Simulation summary

1. AuCu3-type TmIn<sub>3</sub>: MS0 volume 23.8 Å³/atom; vs lab value: volume = 23.72 Å³/atom (diffraction)
2. Ba4Mg4AsP3O2 (Amm2): GAM volume 23.8 Å³/atom
3. trigonal K<sub>2</sub>Mg<sub>2</sub>Si<sub>2</sub>O<sub>7</sub> (P-31m): r2SCAN+rVV10 volume 11.2 Å³/atom
4. orthorhombic YNiGa<sub>2</sub> (Cmcm): DFT-r2SCAN volume 17.1 Å³/atom; vs lab value: volume = 17.18 Å³/atom (diffraction)
5. rhombohedral In<sub>3</sub>Al<sub>2</sub>P<sub>4</sub>Sb (R3m): PET-OMAD-S (machine-learned potential) volume 25.0 Å³/atom
6. tetragonal Ta<sub>2</sub>Ru<sub>3</sub>Al (P4/mmm): DFT-r2SCAN volume 14.9 Å³/atom
7. rhombohedral Ag<sub>3</sub>TeSe<sub>3</sub>Cl (R3m): DFT-PBEsol volume 26.9 Å³/atom
8. rhombohedral LaScSe<sub>2</sub> (R-3m): DFT-r2SCAN volume 24.2 Å³/atom
9. monoclinic PdCoNiAuIn<sub>6</sub> (Pm): DFT-PBEsol volume 18.9 Å³/atom
10. monoclinic Sn<sub>6</sub>SSe<sub>5</sub> (C2/m): DFT-r2SCAN volume 26.8 Å³/atom
11. BaCaMg2Bi4 (Imma): optPBE-vdW volume 33.0 Å³/atom
12. cubic VCo<sub>3</sub> (Pm-3m): DFT-r2SCAN volume 10.5 Å³/atom; vs lab value: VCo3 (P6/mmm): volume = 11.21 Å³/atom (diffraction)
13. hexagonal Zr<sub>2</sub>Ge (P-62m): SevenNet-l3i5 (machine-learned potential) volume 20.5 Å³/atom
14. monoclinic MnFe<sub>3</sub>B<sub>4</sub> (Pc): MACE-MPA-0 (machine-learned potential) volume 7.7 Å³/atom
15. ScRhPt2 (#12): DFT-r2SCAN volume 15.4 Å³/atom
16. ilmenite NiTiO<sub>3</sub>: DFT-r2SCAN (remark: not the ground state) volume 10.0 Å³/atom; vs lab value: volume = 10.11 Å³/atom (diffraction)
17. monoclinic SnSiTe<sub>3</sub> (C2/m): DFT-r2SCAN volume 35.5 Å³/atom
18. orthorhombic Ga<sub>3</sub>BP<sub>4</sub> (Pmm2): PET-OMAD-S (machine-learned potential) volume 17.6 Å³/atom
19. full-Heusler TiRu<sub>2</sub>Ge: DFT-r2SCAN volume 13.8 Å³/atom
20. monoclinic CaMgAuIn (C2/m): DFT-r2SCAN volume 23.8 Å³/atom
21. triclinic Rb<sub>4</sub>AlIn<sub>2</sub>GaAs<sub>4</sub>O<sub>2</sub> (P1): DFT-r2SCAN volume 26.1 Å³/atom
22. Sr2Ca2Mg2P2BiSb (Cm): DFT-r2SCAN volume 29.1 Å³/atom
23. orthorhombic SnSeTe (Pnma): DFT-PBEsol volume 31.3 Å³/atom
24. tetragonal LaSnO (P4/nmm): HISS volume 23.2 Å³/atom
25. Sn4Cd5PbSe2Te8 (Amm2): DFT-r2SCAN volume 29.6 Å³/atom
26. monoclinic MnFe<sub>3</sub>Co<sub>10</sub> (Pm): MACE-MPA-0 (machine-learned potential) volume 11.1 Å³/atom
27. orthorhombic WPd<sub>2</sub>Pt<sub>6</sub> (Immm): DFT-PBEsol volume 14.9 Å³/atom
28. orthorhombic LaO<sub>2</sub> (Immm): r2SCAN+rVV10 volume 16.3 Å³/atom
29. NiAl3 (Pnma): DFT-PBEsol volume 14.4 Å³/atom
30. tetragonal ScTa<sub>8</sub> (I4/mmm): DFT-HSE06 volume 18.7 Å³/atom
31. ScPd4Au (Cmmm): PET-OMAD-S (machine-learned potential) volume 15.5 Å³/atom
32. tetragonal InAs (P4<sub>2</sub>/mnm): GFN1-xTB (tight binding) volume 29.9 Å³/atom; vs lab value: InAs (F-43m): volume = 27.79 Å³/atom (diffraction)